DFT results

tetragonal Mn8 Ti1 V3 (space group No. 115) by PET-OMat-S (machine-learned potential) → GH 59.48 GPa, Hill Young's modulus EH 162.4 GPa, C11 288.0 GPa, C12 141.9 GPa, C13 170.2 GPa, C33 264.1 GPa
D022-MgAl₃ by RPA@r2SCAN → E_f -0.01 eV/atom
hexagonal zinc telluride (ZnTe) (space group No. 186), +2% biaxial strain in the (0001) plane by PET-OMat-S (machine-learned potential) → mean atomic volume 30.4 Å3/atom [experiment: unstrained ZnTe (F-43m): volume 28.22 Å³/atom (diffraction)]
n-decane (C₁₀H₂₂), at 2 GPa by HSE06+D3 → calculated smallest direct gap 8.366 eV
tetragonal K1 La1 O6 Sn2 (space group No. 121), +2% biaxial strain in the (001) plane by optB88-vdW → calculated smallest direct gap 1.239 eV
monoclinic Au5 Rh1 (space group No. 12) by PET-OMat-S (machine-learned potential) (remark: without LO-TO splitting) → highest phonon wavenumber at q = 0 (without LO–TO splitting) 167 cm^-1
triclinic As4 Ca2 In2 Sr1 (space group No. 2), C2/m order by r2SCAN → calculated E_gap 0.61 eV
MgCd3SeSTe2 (space group Cm) by GW (G0W0@r2SCAN) → calculated E_gap 1.96 eV
orthorhombic Al4 Co10 Ni1 Pt1 (space group No. 44), -1.5% uniaxial strain along [100] by EAM (force field) → mean atomic volume 12.3 Å3/atom
tetragonal Cl1 La1 O4 Sb2 (space group No. 123) by PBEsol → effective mass of electrons 0.27 m₀
rhombohedral In2 Pd3 Sn3 (space group No. 166) by HSE06 → lowest zone-center optical phonon frequency (negative if imaginary) -74.65 cm^-1
monoclinic As1 Sb1 Te3 (space group No. 11) by r2SCAN → E_f -0.02 eV/atom
orthorhombic P1 Sn1 Te2 Y4 (space group No. 65), P2/m order with 62% unlike pairs by r2SCAN → mean atomic volume 27.8 Å3/atom
monoclinic K2 O6 Ti1 Zr1 (space group No. 8), +0.8% uniaxial strain along [100] by PET-OMAD-S (machine-learned potential) → energy relative to the unstrained structure 0.253 meV atom⁻¹, uniaxial stress (+ tensile, − compressive) 0.772 GPa
monoclinic C₇H₅IO₂ (space group No. 4) by r2SCAN+rVV10 → harmonic mean of the directional hole effective masses 1.837 m₀
keatite (silica), -4.5% uniaxial strain along [110], other dimensions held by HSE06 → calculated E_gap 7.56 eV [experiment: unstrained SiO2 (phase not stated): band gap 9.0 eV (indirect)]